DFT results

crystal & symmetry & system & measured & theory & remark & result \\
\hline
TiTaNb2 & F-43m & - & - & PET-OMat-S (machine-learned potential) & - & incompressibility 147 GPa \\
SrLaAuSTe2 & Cmcm & -0.8% biaxial strain in the (001) plane & - & r2SCAN & doubtful & direction-averaged optical dielectric constant 8.453; static refractive index n(0) averaged over directions 2.907 \\
GaAl3N3As & Cm & at 6 GPa & - & r2SCAN & without LO-TO splitting & highest-frequency Γ mode without LO–TO splitting 674 cm^-1 \\
Hf3Te2 & I4/mmm & - & - & vdW-DF2 & - & density of states within about 0.2 eV of the Fermi energy 0.652 states/eV per atom \\
RbLiCdO2 & C2/m & +3% biaxial strain in the (001) plane, other dimensions held & - & PBEsol & - & lowest zone-center optical phonon frequency (negative if imaginary) 50.32 cm^-1 \\
Ga2Al3PSb4 & R3m & - & - & HSE06 & - & average volume per atom 27.3 Å3/atom \\
Si7C & Pmm2 & -1.6% uniaxial strain along [100] & - & PET-MAD-S 1.6 (machine-learned potential) & - & E_strain 1.989 meV atom⁻¹; uniaxial stress σ (positive in tension) -2.371 GPa \\
LaAu2Pb2 & I4/mmm & - & - & RPA@r2SCAN & - & E_form -0.30 eV/atom \\
CsKSb2SSe3 & P1 & - & - & r2SCAN & - & average volume per atom 37.0 Å3/atom \\
Hf2CAs & R3m & - & - & PBEsol & doubtful: two programs disagree under PBEsol & ρ_0 × λ (∥ c) 11.88 10⁻¹⁶ Ω m² \\
In3Al2NSb4 & R3m & - & - & MS0 & - & density of states within about 0.2 eV of the Fermi energy 0.143 states/eV per atom \\
B3PAsSb & P3m1 & at 4 GPa & - & PBEsol & without LO-TO splitting & highest-frequency Γ mode without LO–TO splitting 804 cm^-1 \\
CaNiSiGe2 & I4mm & - & - & AM05 & - & E_form -0.49 eV/atom \\
La2Zr2O5Te2 & I4/mmm & at 9 GPa & - & HSE06 & - & calculated bandgap energy 1.40 eV \\
Nb5Sn & Cmmm & - & - & HSE06 & without LO-TO splitting & highest-frequency Γ mode without LO–TO splitting 250 cm^-1 \\
Pb2AlTaO6 & Fm-3m & at 6 GPa & - & HSE06 & - & calculated bandgap energy 3.75 eV \\
GaHBr & C2/m & - & - & PBEsol & - & E_form -0.36 eV/atom \\
AuH4WNS4 & I-4 & - & - & r2SCAN+D3(BJ) & - & directionally averaged hole effective mass (harmonic mean) 2.357 m0 \\
KAgSe & P4/nmm & +5.4% shear strain between [001] and [110] & - & HSE06 & - & calculated bandgap energy 1.36 eV \\
lithium iodide & P-3m1 & - & LiI (Fm-3m): density = 4.06 g/cm³ (activated scintillator) & HSE06+D3 & - & unit-cell edge length a 4.609 Å; lattice constant c 7.073 Å; calculated density 3.416 g/cm3; average nearest-neighbor distance ⟨d_NN⟩ 2.735 Å; smallest first-neighbour distance of iodine 2.735 Å; maximum first-shell I–neighbour separation r_max 2.815 Å \\
LiAlSnPbO6 & R3 & - & - & PBEsol & - & VRH shear modulus G 72.85 GPa; E_VRH 180.3 GPa; C11 254.1 GPa; C12 94.25 GPa; C13 51.36 GPa; C33 164.1 GPa \\
CdHg3SSe3 & Pm & - & - & Stillinger-Weber (force field) & - & average volume per atom 27.2 Å3/atom \\
CdZn3S4 & Amm2 & -0.8% biaxial strain in the (001) plane & - & PBEsol & - & average volume per atom 20.4 Å3/atom \\
Li5VO5 & C2/m & - & - & CAM-B3LYP & - & incompressibility 118 GPa \\
KMgP & P4/nmm & - & - & GW (G0W0@HSE06) & - & calculated bandgap energy 3.00 eV \\
TaZnAl2 & I-4m2 & on the lattice of WZnAl2 & - & LDA+SOC & - & density of states within about 0.2 eV of the Fermi energy 0.343 states/eV per atom; avg. Fermi velocity v_F 5.258 10⁵ m/s \\
Fe6ZnGe & P4/mmm & +1.6% biaxial strain in the (001) plane, other dimensions held & - & r2SCAN & without LO-TO splitting & highest-frequency Γ mode without LO–TO splitting 292 cm^-1 \\
rock-salt lead sulfide & - & -2% biaxial strain in the (111) plane & unstrained PbS (NaCl type, Fm-3m): band gap = 0.42 eV (300 K, direct) & LDA & - & calculated bandgap energy 0.00 eV \\
GaAlN2 & R3m & - & - & B3LYP & - & calculated bandgap energy 4.48 eV \\
FrKBr2 & R-3m & on the lattice of FrKCl2 & - & r2SCAN+D3(BJ) & - & lowest zone-center optical phonon frequency (negative if imaginary) 67.90 cm^-1; direction-averaged optical dielectric constant 2.768; static refractive index n(0) averaged over directions 1.664; birefringence (n_e − n_o) 0.017 \\
lithium chloride & F-43m & - & LiCl (Fm-3m): volume = 17.00 Å³/atom (diffraction) & MACE-MPA-0 (machine-learned potential) & - & average volume per atom 21.5 Å3/atom \\
Ba2Ca2Au4As3P & Cm & - & - & r2SCAN & - & mean bond length at the As site for 3-fold coordination 2.600 Å; mean bond length at the P site for 3-fold coordination 2.507 Å \\